iridarsenite (iridium diarsenide) / r²SCAN0 / volume 17.2 Å³/atom; vs lab value: volume = 17.34 Å³/atom (diffraction)
chalcopyrite silver indium telluride / r²SCAN0 / volume 33.7 Å³/atom; vs lab value: volume = 33.02 Å³/atom (diffraction)
triclinic Ba1 I4 O12 Pd1 in P1 / revTPSS / volume 16.9 Å³/atom; vs lab value: volume = 16.60 Å³/atom (293 K, diffraction)
rhombohedral thallous oxide in R-3m / MS2 / volume 22.4 Å³/atom; vs lab value: volume = 22.51 Å³/atom (diffraction)
CrB-type ZrPt / PET-OMat (a learned potential that was trained on PBE), at its own relaxed structure and not DFT's / volume 19.3 Å³/atom; vs lab value: ZrPt (Pm-3m): volume = 18.13 Å³/atom (diffraction)
Cd4As2Br3 in Pa-3 / r²SCAN-L / volume 29.2 Å³/atom; vs lab value: volume = 27.95 Å³/atom (150 K, diffraction)
trigonal Pd2In3 intermetallic in P-3m1 / PBE / volume 20.7 Å³/atom
monoclinic cupric fluoride / vdW-DF3-opt2 / volume 11.7 Å³/atom; vs lab value: volume = 11.57 Å³/atom (diffraction)
cubic Mn5 O12 Si3 in Ia-3d / vdW-DF-cx / volume 10.2 Å³/atom; vs lab value: volume = 10.40 Å³/atom (diffraction)
monoclinic Cu1 Hg1 O6 Se2 in P2_1/c / optB86b-vdW / volume 14.7 Å³/atom; vs lab value: volume = 14.51 Å³/atom (293 K, diffraction)
orthorhombic aluminium oxyhydroxide in Pmn2_1 / PBE / volume 7.3 Å³/atom; vs lab value: volume = 7.05 Å³/atom (diffraction)
orthorhombic Na2ZnSn2S6 (sodium zinc tin sulfide) in Fdd2 / LAK / volume 26.2 Å³/atom; vs lab value: volume = 25.28 Å³/atom (293 K, diffraction)